First-principles data

DFT-r2SCAN predicts that monoclinic ZrSnSe4 (P2/m, #10) (+3% (100) biaxial strain) (remark: doubtful: the k-mesh, or the interpolation on it, may be too coarse) has a density of states N(E) averaged over approximately EF ± 0.2 eV of 0.176 states/eV per atom.

SevenNet-l3i5 (machine-learned potential) predicts that tetragonal In3P2Sb (I-4m2, #119) (P = 4.5 GPa) (remark: without LO-TO splitting) has an ω_max(Γ) of 336 cm^-1. In the lab, In3P2Sb (alloy, F-43m) shows a highest zone-centre phonon of 295 cm⁻¹ (film, room-temperature Raman scattering).